crystal, symmetry, system, functional, remark, result, experimental value
orthorhombic ZrNiGe, Pnma, -, PBE, -, V/N 15.8 Å³ per atom, -
monoclinic La2NiMnO6, -, -, r2SCAN+U, -, formation energy -2.79 eV/atom, -
rhombohedral ScUO4, R-3m, -, PBEsol, -, formation energy -3.38 eV/atom, -
2H-LaBr2, -, compare: mixture, RPBE against the same mixture, -, energy above the competing-phase mixture (RPBE) -36 meV/atom, -
Tl4MoO5, P31c, -, r2SCAN, -, net spin moment 0.00 Bohr magnetons per atom, -
hexagonal Sr2BN2I, P-6m2, -, HSE06, -, computed energy gap 3.63 eV, -
tetragonal SrThZn4Ge4, P4/mmm, -, r2SCAN+rVV10, -, V/N 19.8 Å³ per atom, -
FeF4, Cmmm, -, r2SCAN, -, V/N 13.1 Å³ per atom, -
monoclinic Sb2SeS2, P21, -, r2SCAN, -, optical dielectric constant calculated with r2SCAN 8.17, -
trigonal KInBr3, P-3, -, HSE06, -, computed energy gap 3.32 eV, -
monoclinic Cu2WCl6, P21/c, -, r2SCAN, -, net spin moment 0.00 Bohr magnetons per atom, -
Nb2Mn3Si, P63/mmc, -, r2SCAN, -, formation energy -0.31 eV/atom, -
CrVO4, Cc, -, PBE, -, maximum local magnetic moment 2.04 μ_B; J_s 0.00 T; magnetic energy difference ΔE = E_other − E_FM (lowest-energy other order) -6 meV per magnetic atom, "CrVO4 (Cmcm): ordered moment 2.1 μB (for Cr, 4.2 K)"
orthorhombic U3Pd2Ga9, Immm, -, r2SCAN, -, net spin moment 0.00 Bohr magnetons per atom, -
rhombohedral Cs2Ac3SbPo4, R-3m, -, r2SCAN+rVV10, -, net spin moment 0.00 Bohr magnetons per atom, -
hexagonal Pr3Co11B4, P6/mmm, -, PBE, 4f moments left out, net spin moment 0.41 Bohr magnetons per atom, saturation moment per atom 0.6428 μB (magnetisation)
tetragonal Cs4Rb3Fe2F11, I4/mmm, -, r2SCAN+U, -, computed direct band gap 3.07 eV, -
trigonal LiEu2N, P-3m1, -, r2SCAN+U, -, ΔE(2+ → 3+) 0.50 eV per ion; volume contraction on going from the divalent to the trivalent state 11.3 %, -
K2MgF4, I4/mmm, -, HSE06, -, formation energy -3.24 eV/atom, -
Ba2Zr2Fe2As4O, I4/mmm, -, r2SCAN, -, maximum local magnetic moment 2.95 μ_B; J_s 0.00 T; magnitude of the spin polarisation of the Fermi-level density of states 0.0 %; magnetic energy difference ΔE = E_other − E_FM (lowest-energy other order) -280 meV per magnetic atom, -
monoclinic ZnSO4, Pc, -, PBE, -, formation energy -1.41 eV/atom, ZnSO4 (Pnma): formation enthalpy -978.55 kJ/mol (298 K)
orthorhombic SrLuCuTe3, Cmcm, -, r2SCAN, -, D_calc 6.72 g/cm^3; formation energy with respect to competing phases -10 meV/atom; E_coh 4.16 eV/atom, -
Sc6Ru2Ga, Immm, -, r2SCAN, -, computed energy gap 0.00 eV, -
tetragonal CuZnAl4Sb5, I-4, -, HSE06, -, computed direct band gap 1.49 eV, -
AlOCl, Pmmn, -, HSE06, -, V/N 16.7 Å³ per atom, volume 16.71 Å³/atom (diffraction)
tetragonal Mn4FeIr3N, P4/mmm, -, r2SCAN, -, net spin moment 0.34 Bohr magnetons per atom, -
rhombohedral SrTi(BO3)2, R-3, -, r2SCAN, -, D_calc 3.73 g/cm^3; formation energy with respect to competing phases 8 meV/atom; E_coh 6.64 eV/atom, -
rhombohedral LiLuTi2O6, R3, -, r2SCAN, -, D_calc 5.75 g/cm^3; E_coh 6.53 eV/atom, -
monoclinic FeCoAs4, C2/m, spin-unpolarized, r2SCAN, -, V/N 15.2 Å³ per atom, -
tetragonal SrCoRhSi2, I-4m2, -, r2SCAN, -, formation energy -0.70 eV/atom, -
rhombohedral SiHS, R3, -, HSE06, -, computed energy gap 3.16 eV, -
trigonal CsFeCrO4, P31c, -, PBE, -, D_calc 3.84 g/cm^3; formation energy with respect to competing phases 26 meV/atom; E_coh 4.93 eV/atom; D(E_F) 0.27 per eV per atom, -